formula & space group & case & experiment & method & remark & result \\
\hline
hexagonal LiBeAs & #194 & - & - & revPBE & - & formation enthalpy -0.45 eV/atom \\
hexagonal CrPCl & #187 & - & - & LDA & - & DOS near E$_F$ (about ±0.2 eV) 0.776 states/eV per atom; spin polarization near the Fermi level 56.00 %; largest local spin magnetic moment μ$_{spin}$ 3.231 Bohr magnetons \\
rhombohedral NaInCl$_4$ & #166 & pressurized to 3 GPa & - & PBEsol & - & volume 21.9 Å³/atom \\
trigonal SnSSe & #156 & - & - & PBE+D3(BJ) & - & cell parameter a 3.754 Å; c 17.73 Å; mass per unit volume 5.289 g cm⁻³; ⟨d$_{NN}$⟩ 2.652 Å \\
antiperovskite Y$_3$InC & - & - & a = 4.902 Å (single crystal, single-crystal diffraction) & r²SCAN & - & cell parameter a 4.919 Å; mass per unit volume 5.492 g cm⁻³; ⟨d$_{NN}$⟩ 2.663 Å; shortest center-to-vertex distance in the In coordination polyhedron 3.478 Å; maximum distance from In to its first-shell neighbors 3.478 Å \\
trigonal Hg$_2$ZnS$_2$Se & #156 & -2% axial strain in the [1-100] direction & - & Stillinger-Weber (force field) & - & wavenumber of the lowest-lying optical phonon at the Brillouin zone centre (negative if imaginary) 45.11 cm⁻¹ \\
hexagonal TaNbN$_2$ & #187 & - & - & PBEsol & without LO-TO splitting & top zone-centre optical mode 618 cm⁻¹ \\
Sc5Al2N7 & C2/m & - & - & r²SCAN & doubtful & effective mass of electrons 0.33 m_0 \\
trigonal TiSnS$_3$Se & #156 & - & - & PET-OMAD-S+D3(BJ) (machine-learned potential) & without LO-TO splitting & top zone-centre optical mode 351 cm⁻¹ \\
orthorhombic PbSi$_3$CGe$_3$ & #25 & constrained to the SnSi$_3$CGe$_3$ lattice & - & PBEsol & - & DOS near E$_F$ (about ±0.2 eV) 0.247 states/eV per atom \\
orthorhombic CaF$_2$ & #26 & - & CaF2 (fluorite, Fm-3m): formation enthalpy -1219.6 kJ/mol (298.15 K) & PBEsol & - & formation enthalpy -3.78 eV/atom \\
In3BN4 & P3m1 & - & - & PBEsol & doubtful: the gap is so narrow that the bands may be crossed or inverted & calculated band-gap energy 0.13 eV \\